| formula | space group | system | theory | remark | result | measured |
|---|---|---|---|---|---|---|
| C12H9NOS2 | P21/c | at 1 GPa | rVV10 | doubtful: the cell isn't fully relaxed | mean atomic volume 10 Å³/atom | C12H9NOS2 (P21/c) at ambient pressure: volume = 11.04 Å³/atom (100 K, diffraction) |
| Li2GeTe3 | Cc, No. 9 | - | HSE12 | doubtful: it includes the strain energy of another functional's geometry | total energy with respect to the Imm2-ordered phase 16.79 meV atom⁻¹ | - |